1. NaAlSeS [Cc]: r2SCAN meta-GGA ⟨q_Bader⟩(Na) 0.86 e, ⟨q_Bader⟩(Al) 2.30 e, ⟨q_Bader⟩(Se) -1.55 e, ⟨q_Bader⟩(S) -1.61 e
2. Na4SrBr6 [Cmcm]: r2SCAN+rVV10 shifted to the HSE06 gap refractive index along the a axis at 589 nm 1.77, refractive index along the b axis at 589 nm 1.76, RI at 589 nm (along c) 1.76
3. ScPtGa [Pnma]: r2SCAN meta-GGA worst-axis ρ0λ 23.4 ×10⁻¹⁶ Ω m²
4. C9H11AlO2Se [P-1]: r2SCAN+rVV10 atomic volume 10.6 Å^3/atom; vs experiment: volume 11.39 Å³/atom (163 K, diffraction)